Computed values

crystal, symmetry, system, functional, mean atomic volume [A^3/atom], experiment
Mo2O3S3, C2/m, at 2.5 GPa, CHGNet 0.3.0 (machine-learned potential), 19.3, -
cubic TiPbO3, "Pm-3m, cubic", Pm-3m starting model, GGA-PBE, 12.5, "TiPbO3 (P4mm): volume = 12.62 Å³/atom (298 K, diffraction)"